Computed values

| formula | space group | system | theory | volume [Å3/atom] | experiment |
|---|---|---|---|---|---|
| LiSbSe₂ | I4₁/amd, no. 141 | - | DFT-PBE | 23.4 | - |
| TiV₂RuO₆ | R3, no. 146 | - | MACE-MPA-0 (machine-learned potential) | 10.7 | - |
| InCuF₂Cl₂ | P4mm, no. 99 | - | r²SCAN+rVV10 | 16.3 | - |
| ReIrCu₂N₆ | R-3, no. 148 | pressure: 16 GPa | DFT (LDA) | 9.4 | - |
| rock-salt lithium chloride | - | biaxially strained by -2% in the (110) plane | DFT (r2SCAN) | 16.2 | unstrained LiCl (Fm-3m): volume = 17.00 Å³/atom (diffraction) |
| Mn3Co2Pt5 | P2/m | - | DFT-PBE | 14.3 | - |
| boron nitride | Fmm2, no. 42 | [010] axis strained uniaxially by -2% | GFN1-xTB (tight binding) | 9.1 | unstrained BN (F-43m): volume = 5.91 Å³/atom (diffraction) |
| NiAs-type molybdenum mononitride | P6₃/mmc, no. 194 | biaxially strained by -1.6% in the (10-10) plane | PET-OMat-S (machine-learned potential) | 9.9 | unstrained MoN (P63mc): volume = 10.01 Å³/atom (diffraction) |